Calculated properties

rock-salt NbC (space group Fm-3m), -0.8% biaxial strain in the (001) plane by PET-OMat-S (machine-learned potential) => volume per atom 11.3 Å3/atom [experiment: unstrained NbC (Fm-3m): volume = 11.16 Å³/atom (diffraction)]
AlH3 (space group R-3c), at 15 GPa by GLLB-SC => harmonic mean of the directional hole effective masses 0.727 m_0
C (space group Fd-3m) by PBEsol => average lattice thermal conductivity at 300 K 2374 W/m-K, mean κ_lat of the monoisotopic crystal at T = 300 K 3279 W/m-K [experiment: thermal conductivity = 2000 W/(m K) (diamond)]
rutile ZnF2 (space group P4_2/mnm), under biaxial strain of +1% in the (001) plane by PBEsol+D3 => theoretical bandgap 3.88 eV [experiment: unstrained ZnF2 (P42/mnm): band gap = 7.0 eV]
β-cristobalite SiO2 (space group I-42d), under biaxial strain of +0.75% in the (001) plane by PBE+D3(BJ) => energy relative to the unstrained structure 0.215 meV atom⁻¹, mean in-plane stress σ∥ (positive = tensile) 0.275 GPa
HfZr2C2N (space group P3m1) by PBE => DOS within ~0.2 eV of EF 0.170 states/eV per atom
MoTaC2 (space group P-3m1) by PBE+SOC => DOS within ~0.2 eV of EF 0.581 states/eV per atom, mean carrier speed at the Fermi energy 3.811 10⁵ m/s
AuSn3 (space group Pm-3m) by r²SCAN => E_f 0.18 eV/atom
Ir2CuAl (space group P4/mmm) by PET-OMAD-S (machine-learned potential) => volume per atom 13.0 Å3/atom
antifluorite Na2O, uniaxial [001] strain of -1% by LAK => CBM effective mass 0.37 m_0
Nb2ZrCN2 (space group P3m1) by PET-OMat-S (machine-learned potential) => bulk modulus B0 261 GPa
strontiofluorite (SrF2) by PBE0@PBE => theoretical direct gap Eg,dir 9.965 eV
B2NP (space group Amm2) by PBEsol on HSE06 bands+SOC (remark: doubtful) => directionally averaged electron mobility at 300 K 327.8 cm²/Vs, electron mobility parallel to the applied stress at 300 K 369.9 cm²/Vs, electron mobility μe at 300 K averaged over directions normal to the stress axis 306.7 cm²/Vs, isotropically averaged hole mobility (T = 300 K) 937.0 cm²/Vs, hole mobility parallel to the applied stress at 300 K 115.9 cm²/Vs, mean transverse hole mobility μh (⊥ loading axis, T = 300 K) 1347 cm²/Vs
NiAs-type NiS by PBE => volume per atom 13.4 Å3/atom [experiment: volume = 13.60 Å³/atom (diffraction)]
RbN3 (space group P4/mmm), under biaxial strain of +1.5% in the (100) plane by r²SCAN => energy relative to the unstrained structure 1.192 meV atom⁻¹, mean in-plane stress σ∥ (positive = tensile) 0.854 GPa
Cu2RhPt (space group I4/mmm), lattice parameters set to Ru2RhPt values by PBEsol => phonon-limited basal-plane resistivity at 300 K 19.50 μΩ cm, e-ph resistivity at 300 K (I ∥ c) 23.47 μΩ cm, total EPC strength λ 0.422, electron mean free path at 300 K 4.103 nm